Crystal  Symmetry  System  expt.  Functional  Result
CdZnS2  R3m  Ga substituting for Zn, 1 in 7  -  DFT (PBEsol)  substitution energy 1.20 eV
CaF2  P42/mnm  -  CaF2 (Fm-3m): volume = 13.59 Å³/atom (298 K, diffraction)  DFT (PBE)  volume 16.4 Å³ per atom